crystal  symmetry  case  method  remark  result  measured
Sn2SSe  Amm2  sheet, 3 layers  rev-vdW-DF2  doubtful  electron affinity 3.9 eV  -
ZrSi2O6  C222, no. 21  -  LDA  doubtful: it includes the strain energy of another functional's geometry  formation energy -3.2 eV per atom  -
Te  Pm-3m  (111) surface, 14.5 Å film  PBEsol  -  mean distance to the nearest neighbour 3.057 Å; distance between the film's outermost nuclei 12.26 Å; shortest distance between two atoms 3.018 Å  -
RuNbSb half-Heusler(110)  -  6.6 Å film  r2SCAN  -  surface energy 2.0 J/m²  -
Sc4InN5  I4/m  -  PBE  -  hole mass (harmonic mean over directions) 0.438 m_e  -
NbFeO4(010)  Cmmm, no. 65  10.1 Å film  PBEsol  not the ground state  magnetic moment 0.8 μB per atom  -
InNaS2(11-20)  R-3m, no. 166  5.7 Å film  MACE-MPA-0 (machine-learned potential)  -  surface energy 0.5 J/m²  -
InScN2(110)  P4/mmm, no. 123  6.8 Å film  CHGNet 0.3.0 (machine-learned potential)  -  surface energy 0.3 J/m²  -
zinc-blende BP  F-43m  (110) surface, 8.0 Å film  HSE06@PBE  -  calculated smallest direct gap 2.011 eV  BP (F-43m): smallest direct gap = 4.25 eV (film, photo- and electroreflectance)
MoTiSe2Te2  P-6m2, no. 187  -  LDA  -  density of states within about 0.4 eV of the Fermi level 0.508 states/eV per atom  -
rutile-type IrO2  -  neutral V_Ir, 24-atom cell  r2SCAN  -  density of states within about 0.4 eV of the Fermi level 0.530 states/eV per atom  -
PdAu  R-3m  neutral Pd vacancy, under -0.5% of biaxial strain in the (0001) plane ({111} on the underlying cubic axes), 32-atom cell  PBEsol  -  mean outward shift of the defect site's first shell of neighbours -0.028 Å; largest shift of a host atom 0.047 Å  -